Formula & Symmetry & System & observed & Method & Remark & Result \\
\hline
HfNbAl6 & C2/m & (010) facet, film 7.8 angstroms in thickness & - & r2SCAN & - & E_vac − EF 4.23 eV \\
TiMo2IrO8 & P2/m & - & - & TPSS & doubtful: it includes the strain energy of another functional's geometry & E_f -1.85 eV/atom \\
zinc-blende GaP & F-43m & (110) surface, 3.8 Å film & electron affinity 3.45 eV (single crystal, (110) face, cleaved surface, approximate preliminary value, photoemission) & PBE+D3(BJ) & - & electron affinity 3.57 eV \\
AlN & - & (10-10) facet, film 16.2 angstroms in thickness & - & rSCAN & doubtful: it includes the strain energy of another functional's geometry & surface formation energy 2.43 J/m^2 \\
thortveitite-type In2Si2O7 & - & nitrogen replacing oxygen (site 2 of 3), 7.14% N-doped & - & HSE06@PBE & doubtful & theoretical largest energy gap near the Fermi level 2.318 eV \\
Ge3Si5 & Pm & P substituting for Si (site 4 of 5), 1 in 20 & - & PBEsol & - & cell parameter a 6.745 Å; unit-cell edge length b 3.904 Å; c-axis lattice parameter 6.732 Å; mean dopant-site bond length (CN = 4) 2.364 Å; volume change per atom -0.671 % \\
A15 Mo3Si & - & - & - & MS2 & - & mean density of states in a window of roughly ±0.4 eV centred on EF 0.464 states/eV per atom \\
Ge3N4 & P31c & carbon replacing nitrogen (site 4 of 4), 1 of 16 replaced & - & HSE06@PBE & - & theoretical largest energy gap near the Fermi level 2.489 eV; theoretical energy gap between occupied and unoccupied states 2.489 eV; M_tot per cell 1 Bohr magnetons; maximum atom-resolved spin moment 0.253 Bohr magnetons \\
MgHg3S4 & P3m1 & - & - & r2SCAN+D4 & - & average volume per atom 24.9 Å³/atom \\
Cu2HgBr4 & I-42m & cadmium replacing mercury, 1 of 5 replaced & - & PBEsol & - & energy of substitution -1.01 eV \\
TaS2 & - & neutral sulfur on the tantalum site in a sheet, 36-site supercell & - & PBEsol & - & E_vac − EF 5.22 eV \\
cubic NiO & - & - & a = 4.17 Å (rock-salt, paramagnetic phase, approximate) & PBE & doubtful & cell parameter a 4.162 Å \\
Ga4ScAl3P8 & Fmm2 & - & - & PBEsol & - & crystallographic density Dx 3.242 g/cm³; mean distance to the closest neighbouring atom 2.375 Å; cell parameter a 7.772 Å; unit-cell edge length b 7.776 Å; c-axis lattice parameter 22.12 Å; avg. distance from Al to its 4 NNs 2.372 Å \\
NbSiC2 & P3m1 & nitrogen replacing carbon (site 1 of 6), 5.56% N-doped & - & r2SCAN & - & cell parameter a 3.206 Å; c-axis lattice parameter 16.48 Å; mean dopant-site bond length (CN = 4) 2.022 Å; volume change per atom -0.435 % \\
Pd4TeSe3S4 & P1 & - & - & PBEsol & - & E_f -0.29 eV/atom \\
NiCoPd & P3m1 & - & - & EAM (force field) & - & average volume per atom 12.6 Å³/atom \\
Li2ZnOSe & P4/mmm & Pb substituting for Li, 1 in 16 & - & PBE & - & c-axis lattice parameter 4.106 Å; mean dopant-site bond length (CN = 2) 2.434 Å; volume change per atom 7.425 % \\
Al3GaN4 & P-43m & - & Al0.75Ga0.25N (alloy, wurtzite, P63mc): band gap 5.25 eV (film, 300 K, deep-UV photoluminescence) & PBE0 & - & theoretical VBM–CBM gap 5.38 eV \\
Cd4HgTe5 & I-4 & - & - & PET-MAD-S 1.6 (machine-learned potential) & - & incompressibility 37 GPa \\
PdPtSe2S2 & P-1 & - & - & MACE-MPA-0 (machine-learned potential) & doubtful: it relaxed to a cell whose proportions differ from the given one's by over 8% & incompressibility 25 GPa \\
Au & Im-3m & (110) facet, film 4.7 angstroms in thickness & - & AM05 & - & mean density of states in a window of roughly ±0.2 eV centred on EF 0.349 states/eV per atom \\
Hf3TiO8 & C222 & - & - & PBE & - & cell parameter a 5.603 Å; unit-cell edge length b 10.43 Å; c-axis lattice parameter 5.610 Å \\
ScGa2AlO6 & R3 & neutral Al vacancy, 40-atom cell & - & PBE & - & M_tot per cell 3 Bohr magnetons; maximum atom-resolved spin moment 0.254 Bohr magnetons \\
GaAlP2 & P3m1 & (11-20) facet, film 5.8 angstroms in thickness & - & PBE & - & ionization potential (IP) 5.72 eV \\
In2GaS3 & - & 2D slab & - & PBE & - & mean distance to the closest neighbouring atom 2.418 Å; thickness between the outermost atoms 5.010 Å; cell parameter a 6.612 Å; avg. distance from In to its 4 NNs 2.602 Å; avg. distance from Ga to its 4 NNs 2.429 Å \\
Ag6AsPS8 & Pm & - & - & MACE-MPA-0 (machine-learned potential) & - & average volume per atom 22.8 Å³/atom \\
CaAl2Si2 & - & slab model of the (11-20) surface, t ≈ 8 Å, outermost Ca atoms replaced with Mg & - & PBE & - & mean distance to the closest neighbouring atom 2.569 Å; thickness between the outermost atoms 6.600 Å; nearest-neighbor distance between a substituted site and the rest of the film 2.701 Å \\
GaAl3SbAs3 & Amm2 & - & - & r2SCAN+D3(BJ) & - & harmonic average of the effective mass of holes over crystal directions 0.221 m₀ \\
NbSi5C3Ge3 & P3m1 & nitrogen replacing carbon (site 3 of 3), 16.7% N-doped & - & LDA & - & mean density of states in a window of roughly ±0.4 eV centred on EF 0.307 states/eV per atom \\
ScNbSe2Te2 & Pmn21 & 2D slab, 1-layer-thick film & - & PBE+D3(BJ) & - & E_f -0.73 eV/atom \\
NiAl2 & Immm & (001) facet, film 8.0 angstroms in thickness & - & PBE & - & surface formation energy 1.54 J/m^2 \\
Ga8As7Sb & Cm & lead replacing gallium (site 4 of 8), 1 of 24 replaced & - & PET-OMat-S (machine-learned potential) & - & energy of substitution 1.39 eV \\